Experiment gives Nd2CuO4 (I4/mmm) a volume of 13.57 Å³/atom (293 K, diffraction). DFT (PBEsol) predicts that Nd2CuO4 (Fmmm) has a volume of 12.4 Å^3/atom.
PBE+U predicts that NaCr3F10 (Fdd2) has a volume of 13.8 Å^3/atom.
PET-OMat-S (machine-learned potential) gives Al2GaP3 (Cm) a volume of 20.9 Å^3/atom.
Experimentally, CaC2 (P-1) has a volume of 16.32 Å³/atom (diffraction). r2SCAN meta-GGA gives CaC2-III a volume of 16.2 Å^3/atom.
DFT (PBEsol) predicts that TiPtSi (Pnma) has a volume of 14.5 Å^3/atom.
Experimentally, unstrained SiO2 (P41212) has a volume of 14.27 Å³/atom (diffraction). DFT (PBE) predicts that alpha-cristobalite SiO2 (P41212) (-1% strain applied along the [001] axis) has a volume of 15.2 Å^3/atom.
DFT (PBEsol) gives CdHgSe2 (R3m) a volume of 28.5 Å^3/atom.
SevenNet-l3i5+D3(BJ) (machine-learned potential) gives PbSiP2 (P3m1) ((0001)-plane biaxial strain: -0.8%) a volume of 24.5 Å^3/atom.